Computed values

[HSE06] rhombohedral Al1 B2 Bi1 O6 [R3̄c]: calculated band gap = 5.54 eV
[HSE06] hexagonal Cs1 O2 Y1 [P6₃/mmc]: calculated band gap = 4.22 eV
[HSE06+D3] rhombohedral lithium hexafluorobismuthate (LiBiF₆) [R3̄]: calculated band gap = 5.46 eV
[HSE06] KGd2YO4I2 [P4/mmm]: calculated band gap = 3.38 eV
[HSE06+D3] tetragonal As4 Mg2 Sn1 Ti1 [I4̄2m]: calculated band gap = 0.65 eV
[r2SCAN] orthorhombic Bi2 Ca7 O6 Si1 [Cmcm]: calculated band gap = 1.75 eV
[G0W0 with spin-orbit coupling] Rb2TlSbO3 [P213]: calculated band gap = 3.26 eV
[r2SCAN] monoclinic N5 Ti1 Zr3 [Cm]: calculated band gap = 0.00 eV
[r2SCAN] orthorhombic silicon diarsenide (SiAs₂) [Pnma]: calculated band gap = 1.53 eV
[HSE06] monoclinic indium(II) telluride (InTe) [C2/m]: calculated band gap = 1.38 eV; vs measured: InTe (I4/mcm): band gap = 0.22 eV (polycrystal, optical absorption)
[r2SCANh] KMg7Zn15GaN16 [P3m1]: calculated band gap = 1.16 eV
[HSE06] MgScAlSe4 [Imma]: calculated band gap = 1.41 eV